Calculated properties

Formula & Symmetry & System & measured & Theory & Remark & Highest zone-center phonon [cm⁻¹] \\
\hline
ordered InTe$_{0.5}$Se$_{0.5}$ & R3m & - & - & PET-OMAD-S+D3(BJ) (machine-learned potential) & without LO-TO splitting & 214 \\
YGa3 & Pm-3m & - & - & PET-OMAD-S (machine-learned potential) & without LO-TO splitting & 203 \\
platinum palladium nickel silicide (PtPd$_2$NiSi$_4$) & Pm & - & - & MACE-MPA-0 (machine-learned potential) & without LO-TO splitting & 377 \\
hcp Cu & - & +1% biaxial strain in the (11-20) plane & - & PBEsol & without LO-TO splitting & 252 \\
α-Zr & P6$_3$/mmc & -3.6% biaxial strain in the (0001) plane & - & PET-MAD-S 1.6 (machine-learned potential) & without LO-TO splitting & 152 \\
zinc-blende SiGe & F-43m & +2% uniaxial strain along [111] & Si0.5Ge0.5 (diamond-type random alloy, Fd-3m): highest zone-centre phonon = 490 cm⁻¹ (film, 300 K, Raman scattering) & PBEsol & without LO-TO splitting & 407 \\
calcium bismuth arsenide (Ca$_4$BiAs) & I4mm & at 1.5 GPa & - & PBE & without LO-TO splitting & 234 \\
MgCd$_2$PAs & P3m1 & +2.4% uniaxial strain along [11-20] & - & PBEsol & without LO-TO splitting & 218 \\
magnesium cadmium calcium oxide (Mg$_2$CdCaO$_4$) & Cm & - & - & PBEsol & without LO-TO splitting & 548 \\
rocksalt SrS & - & - & zone-centre TO phonon = 194 cm⁻¹ (NaCl type) & r2SCAN & without LO-TO splitting & 185 \\
hcp Mg & P63/mmc & +3% biaxial strain in the (10-10) plane & unstrained Mg (hcp, P63/mmc): highest zone-centre phonon = 7.23 THz (290 K, Γ3+ mode, from force-constant fit to measured phonon data) & PBE+D3(BJ) & without LO-TO splitting & 252 \\
MgAuF3 & Pm-3m & - & - & PBEsol & without LO-TO splitting & 525 \\
AlOI & Pmmn & - & - & PBE+D3(BJ) & without LO-TO splitting & 707 \\
YLaSi$_2$O$_7$ & C2 & - & - & PBEsol & without LO-TO splitting & 994 \\
In$_2$Cu intermetallic & Fm$\bar{3}$m & +1.6% uniaxial strain along [001] & - & LDA & without LO-TO splitting & 163 \\
Ga$_3$AlP$_2$As$_2$ & Cm & -1.5% uniaxial strain along [001] & - & PBE & without LO-TO splitting & 416 \\
NbCo$_2$Ni intermetallic & P4/mmm & - & - & PET-OMat-S (machine-learned potential) & without LO-TO splitting & 231 \\
ordered Zr$_{0.5}$Ti$_{0.5}$Ge & Pmmn & - & - & PET-OMAD-S (machine-learned potential) & without LO-TO splitting & 297 \\
ordered In$_{0.75}$Ga$_{0.25}$P & P$\bar{4}$m2 & +1.6% biaxial strain in the (001) plane, other dimensions held & - & MACE-MPA-0+D3(BJ) (machine-learned potential) & without LO-TO splitting & 336 \\
Co$_2$PBr & P$\bar{6}$m2 & -1.5% biaxial strain in the (0001) plane & - & MACE-MPA-0 (machine-learned potential) & without LO-TO splitting & 269 \\
lutetium fluoride (LuF$_3$) & P$\bar{3}$m1 & -3.6% uniaxial strain along [0001], other dimensions held & unstrained LuF3 (Pnma): highest zone-centre phonon = 528 cm⁻¹ (295 K, polarized Raman) & PBE & without LO-TO splitting & 539 \\
WC-type MoC & - & - & - & BLYP & without LO-TO splitting & 560 \\
lithium cadmium carbide (LiCdC$_{12}$) & P6/mmm & - & - & r2SCAN & doubtful: it relaxed to a cell whose proportions differ from the given one's by over 8%; without LO-TO splitting & 1414 \\
copper iodide (CuI) & P4/nmm & +2% uniaxial strain along [110], other dimensions held & unstrained CuI (F-43m): highest zone-centre phonon = 133 cm⁻¹ (single crystal, 80 K, Raman) & PBE+D3(BJ) & without LO-TO splitting & 155 \\
MgPbSn2O6 & P4/mmm & - & - & MACE-MPA-0 (machine-learned potential) & without LO-TO splitting & 816 \\
ThP$_2$C & R$\bar{3}$m & on the lattice of ThB2C & - & PBEsol & without LO-TO splitting & 1944 \\
Ni2Cu3Al3 & C2/m & - & - & PET-OMat-S (machine-learned potential) & without LO-TO splitting & 373 \\
cubic Ag2O & Pn-3m & - & highest zone-centre phonon = 540 cm⁻¹ (powder, 300 K, far-infrared absorption) & r2SCAN & without LO-TO splitting & 550 \\
Ga$_3$Al$_3$As$_5$Sb & P3m1 & +2% biaxial strain in the (0001) plane & - & PBEsol & without LO-TO splitting & 363 \\
Mg3PdAu8 & P-4m2 & - & - & EAM (force field) & without LO-TO splitting & 221 \\
strontium hafnium tin oxide (Sr$_2$HfSnO$_6$) & P4/m & - & - & MACE-MPA-0 (machine-learned potential) & without LO-TO splitting & 722 \\
FePtNi$_3$ intermetallic & I4mm & - & - & EAM (force field) & without LO-TO splitting & 300 \\